Computed values

r²SCAN+rVV10 run on Rb5KBr6 (space group C2/m) finished: volume = 39.2 Å^3/atom
r²SCAN+rVV10 run on C20H24CdCl2N8 (space group P-1) finished: volume = 10.1 Å^3/atom
r²SCAN+U run on RbCuF3 (space group I4/mcm) finished: volume = 14.2 Å^3/atom
r²SCAN+rVV10 run on C6H9N2O5P (space group Cc) finished: volume = 9.4 Å^3/atom; vs experiment: volume = 9.93 Å³/atom (293 K, diffraction)
r2SCAN meta-GGA run on Ba4SrIn2 (space group R-3m) finished: volume = 45.2 Å^3/atom
r2SCAN meta-GGA run on SrMgSn (space group #194) finished: volume = 30.6 Å^3/atom; vs experiment: SrMgSn (Pnma): volume = 29.35 Å³/atom (diffraction)
r²SCAN+rVV10 run on TlAgTeO3 (space group #45) finished: volume = 17.4 Å^3/atom
r2SCAN meta-GGA run on CrPd9Cu2 (space group P4/mmm) finished: volume = 14.3 Å^3/atom
r2SCAN meta-GGA run on Ir2CoSi (space group #63) finished: volume = 13.0 Å^3/atom
r2SCAN meta-GGA run on Mn2RhIr (space group #139) finished: volume = 13.6 Å^3/atom
r2SCAN meta-GGA run on Zr2Be2Al (space group P4/mbm) finished: volume = 15.8 Å^3/atom
r2SCAN meta-GGA run on Li2Mg3Si2 (space group #160) finished: volume = 18.3 Å^3/atom
r2SCAN meta-GGA run on Sr2Ag3InGa4 (space group #115) finished: volume = 22.4 Å^3/atom
r2SCAN meta-GGA run on Th2CoB10 (space group #55) finished: volume = 10.1 Å^3/atom; vs experiment: volume = 10.16 Å³/atom (diffraction)
r2SCAN meta-GGA run on MoFe4Ru (space group #216) finished: volume = 12.6 Å^3/atom
r²SCAN+rVV10 run on Cs2YbInI6 (space group #225) finished: volume = 46.1 Å^3/atom